Calculated properties

According to PBEsol+U+D4, GdAlO3 (R-3c) has a theoretical bandgap energy of 4.68 eV. As measured, GdAlO3 (Pnma) has an optical gap of 7.08 eV (host exciton energy). According to r²SCANh, 2H-WSe2 (P63/mmc) (+1.5% biaxial strain in the (0001) plane) has a theoretical bandgap energy of 1.49 eV. Experimentally, unstrained WSe2 (P63/mmc) has a band gap of 1.2 eV (indirect).